DFT results

Crystal	Symmetry	Case	Method	Formation energy [eV/atom]	experiment
MgScGaO4	P2/c, no. 13	-	r2SCAN+U	-2.97	-
In7Si2	P21/c, no. 14	-	DFT-r2SCAN	0.01	-
Ti3NbP5	C2/m, no. 12	-	r2SCAN+rVV10	-0.95	-
Cu2RuO5	C2/c, no. 15	-	DFT-r2SCAN	-0.81	-
lithium fluoride (LiF)	P63/mmc, no. 194	-	DFT-r2SCAN	-3.13	LiF (Fm-3m): formation enthalpy -616.9 kJ/mol (298 K, NIST-JANAF thermochemical tables)
Ta6GeBi	P4/nmm, no. 129	-	DFT-r2SCAN	-0.10	-
Hf5Ti2B2	Pmma	-	DFT-r2SCAN	-0.36	-
Zn3In2O4	P-3m1, no. 164	spin-restricted	DFT-r2SCAN	-1.37	-
NiSc2SbO6	P-31m, no. 162	-	r2SCAN+U+rVV10	-2.38	-
Sn4PoSe3	Pm-3m, no. 221	-	r2SCAN+rVV10	-0.31	-
Li2FeP4O12	Pmna	-	DFT-HSE06	-2.29	-
SrIn2WTe6	P1, no. 1	-	DFT-r2SCAN	-0.60	-
Ag2BiIO6	R-3	-	r2SCAN+rVV10	-0.57	-
W26Bi	Im-3m	no spin	DFT-r2SCAN	0.13	-
cobalt monosilicide (CoSi)	P21/c, no. 14	-	DFT-r2SCAN	-0.45	CoSi (FeSi type, P213): formation enthalpy -24 kcal/mol
Nd2Mn2AlGeSi2	Amm2	-	DFT-r2SCAN	-0.65	-
ScCo3Ge3	C2/m	-	DFT-r2SCAN	-0.31	-
ScNiBe2	R-3m	-	DFT-r2SCAN	-0.32	-
Ni2Sc2Te5	C2/m, no. 12	-	r2SCAN+rVV10	-0.75	-
W2MoO7	P1, no. 1	-	DFT-r2SCAN	-2.15	-
SrLaCoSbO6	Pc, no. 7	-	r2SCAN+U	-2.57	-
VRu2Ir	Cmcm	-	DFT-r2SCAN	-0.30	-
TaOsIr	I41/amd	-	DFT-r2SCAN	-0.53	-
Cu3MoO3	P21/m, no. 11	-	DFT-r2SCAN	-1.15	-
orthorhombic InS	Pnnm	-	r2SCAN+rVV10	-0.71	formation enthalpy -133.9 kJ/mol (298 K)
Be3SiB2	R-3m, no. 166	-	DFT-r2SCAN	0.01	-
2H-copper indium oxide	P63/mmc, no. 194	-	r2SCAN+U+rVV10	-1.41	-
Cu2SnO4	I41/amd, no. 141	-	DFT-HSE06	-1.01	-
BaRuF6	R-3	-	DFT-r2SCAN	-2.92	-
La2YRhO6	P21/c, no. 14	-	DFT-r2SCAN	-3.05	-
manganese (Mn)	I-43m, no. 217	-	DFT-r2SCAN	0.12	Mn (β, P4332): formation enthalpy 2 kJ/mol (298 K)
LaPtNbO6	P-1, no. 2	-	DFT-HSE06	-2.30	-